First-principles data

[PET-OMAD-S (machine-learned potential)] tetragonal Cd₅STe₄ in No. 139: atomic volume = 25.7 A^3/atom
[MACE-MPA-0 (machine-learned potential)] tetragonal Ge₃Sn in No. 115, +1% biaxial strain parallel to (100): atomic volume = 26.4 A^3/atom
[DFT (PBEsol)] Ag4AuCuSn2 in Amm2: atomic volume = 17.6 A^3/atom
[DFT (PBEsol)] trigonal GeTiO₄ in No. 164, P3̄m1 chemical order, 25% hetero-pairs: atomic volume = 22.5 A^3/atom
[DFT-LDA] zinc-blende MgTe: atomic volume = 32.3 A^3/atom [experiment: MgTe (P63mc): volume = 32.42 Å³/atom (diffraction)]
[optB88-vdW] zinc-blende SiGe: atomic volume = 22.1 A^3/atom
[rSCAN] SnPb4Ge5 in I-4: atomic volume = 31.6 A^3/atom
[SevenNet-0 (machine-learned potential)] IrPt2NiSi4 in Pm, -0.5% biaxial strain in the (010) plane: atomic volume = 14.4 A^3/atom
[PET-MAD-S 1.6 (machine-learned potential)] cubic Ba₂YNbO₆ in No. 225, -0.75% biaxial strain parallel to (001): atomic volume = 14.9 A^3/atom [experiment: unstrained Ba2YNbO6 (Fm-3m): volume = 14.99 Å³/atom (diffraction)]
[Vashishta (force field)] 14H-SiC, +1.5% biaxial strain parallel to (101̄0): atomic volume = 10.5 A^3/atom [experiment: unstrained SiC (P3m1): volume = 10.35 Å³/atom (diffraction)]
[PBE+U] orthorhombic BeGd₂Ge₃ in No. 69: atomic volume = 19.8 A^3/atom
[DFT (PBE)] orthorhombic HfTi₂VSi₄ in No. 25: atomic volume = 15.3 A^3/atom
[MACE-MPA-0+D3(BJ) (machine-learned potential)] SnGeSi2O8 in Cmm2: atomic volume = 9.4 A^3/atom
[DFT (PBE)] rhombohedral Mn₂CoNiSb₂ in No. 160, -1.6% biaxial strain parallel to (112̄0): atomic volume = 16.4 A^3/atom
[MACE-MPA-0 (machine-learned potential)] hexagonal ZrTi₅ in No. 187, under 5 GPa pressure: atomic volume = 17.6 A^3/atom
[PBE+SOC] rhombohedral In₅Sn in No. 155: atomic volume = 27.7 A^3/atom